First-principles data

Q: What does PBEsol give for B2 NiAl in Pm-3m?
A: The bulk modulus is 174 GPa.
Measurements on it find a bulk modulus of 158 GPa.

Q: What does PBE give for w-AlN?
A: The bulk modulus is 194 GPa.
Experimentally, it has a bulk modulus of 201 GPa.

Task: estimate the PET-OMat-S (machine-learned potential) result for BaMnSn2 in I4/mmm.
Answer: bulk modulus 31 GPa

Q: What does LDA give for δ-NbN (remark: doubtful: the cell's symmetry or starting geometry may have kept it from a lower structure)?
A: The bulk modulus is 340 GPa.
In experiments on it, the bulk modulus is 348 GPa.

Q: What does PBE give for Sn2CdSeTe2 in P3m1?
A: The bulk modulus is 42 GPa.

Task: estimate the PET-OMAD-S (machine-learned potential) result for HfNbCN in P4/mmm (using the TiNbCN cell parameters).
Answer: bulk modulus 400 GPa

Q: What does PET-MAD-S 1.6 (machine-learned potential) give for InNbO2S2 in Cmmm?
A: The bulk modulus is 125 GPa.

Task: estimate the PET-OMat-S (machine-learned potential) result for ordered InAuSb0.5AsP0.5 in Pmm2.
Answer: bulk modulus 49 GPa

Q: What does MACE-MPA-0 (machine-learned potential) give for HfVC in Pnma?
A: The bulk modulus is 139 GPa.

Task: estimate the EAM (force field) result for CoCuAl in P3m1 (remark: doubtful: it relaxed to a cell whose proportions differ from the given one's by over 8%).
Answer: bulk modulus 83 GPa

Task: estimate the PW91 result for B1 InN.
Answer: bulk modulus 160 GPa
Experimentally, it has a bulk modulus of 170 GPa (rocksalt).

Q: What does PET-MAD-S 1.6 (machine-learned potential) give for InBAsSb in R3m?
A: The bulk modulus is 66 GPa.

Task: estimate the r2SCAN result for B2 TiNi in Pm-3m.
Answer: bulk modulus 174 GPa
Measurements on it find a bulk modulus of 140 GPa (B2).

Task: estimate the PET-OMat-S (machine-learned potential) result for ZrRuPdSi2 in I-4m2.
Answer: bulk modulus 174 GPa

Task: estimate the PET-OMat-S (machine-learned potential) result for Ga5BAs6 in P3m1.
Answer: bulk modulus 66 GPa

Q: What does PBE give for K2TaVO6 in P4/mmm?
A: The bulk modulus is 178 GPa.